[PET-OMat-S+D3(BJ) (machine-learned potential)] rock-salt YN (Fm-3m) (remark: without LO-TO splitting): highest-frequency Γ mode without LO–TO splitting = 189 cm⁻¹
[PBE] Fe6InGe6 (#191): average volume per atom = 14.3 Å3/atom
[Tersoff (force field)] Ge (P43212), -1.2% uniaxial strain along [110]: average volume per atom = 21.7 Å3/atom; vs experiment: unstrained Ge (P43212): volume 20.45 Å³/atom (diffraction)
[MACE-MPA-0+D3(BJ) (machine-learned potential)] orthorhombic V2O5 (#59), -1.2% (001) biaxial strain: average volume per atom = 13.0 Å3/atom; vs experiment: unstrained V2O5 (Pmmn): volume 12.91 Å³/atom (diffraction)
[vdW-DF-cx] Rb3Bi2 (#15): DOS near EF (about ±0.2 eV) = 0.963 states/eV per atom
[PBE+D3(BJ)] ordered Ge0.5Si0.5O2 (#4): average volume per atom = 15.2 Å3/atom
[PBEsol] A-type Sc2O3, uniaxially strained by +2.4% along [11-20]: a-axis lattice constant = 3.336 Å, c-axis length = 5.544 Å, D_calc = 4.201 g cm⁻³, mean nearest-neighbour distance = 2.078 Å, minimum first-shell distance around Sc = 2.029 Å, longest Sc bond length in the first coordination shell = 2.445 Å; vs experiment: unstrained Sc2O3 (cubic, Ia-3): density 3.864 g/cm³ (298 K)
[HSE06@PBE] KAu3S2 (#12): calculated energy gap = 2.01 eV